Calculated properties

LDA gives monoclinic copper germanium sulfide (+0.8% uniaxial strain parallel to [001]) a theoretical band gap of 0.24 eV. As measured, unstrained Cu2GeS3 (Cc) has a band gap of 1.59 eV (exciton photoluminescence).
PBEsol0 predicts that S in P3221 (+2.4% shear strain between [1-100] and [11-20]) has a theoretical band gap of 4.03 eV. Experimentally, unstrained S (Fddd) has a band gap of 2.65 eV (direct).
HSE06 gives CaGe3S4 in Pm (+2.4% biaxial strain in the (010) plane) a theoretical band gap of 1.18 eV.
HISS predicts that Hf4Ge4SeS3 in I4mm (remark: doubtful) has a theoretical band gap of 0.31 eV.
r2SCAN gives ScCo$_3$B$_2$ in #191 a theoretical band gap of 0.00 eV.
HSE06 predicts that Sc$_2$InN in #194 has a theoretical band gap of 0.00 eV.
r2SCAN gives B2 calcium oxide a theoretical band gap of 3.28 eV. As measured, CaO (Fm-3m) has a band gap of 6.9 eV (direct, from optical data).
HSE06 predicts that MgZrN2 in Pnma has a theoretical band gap of 2.43 eV.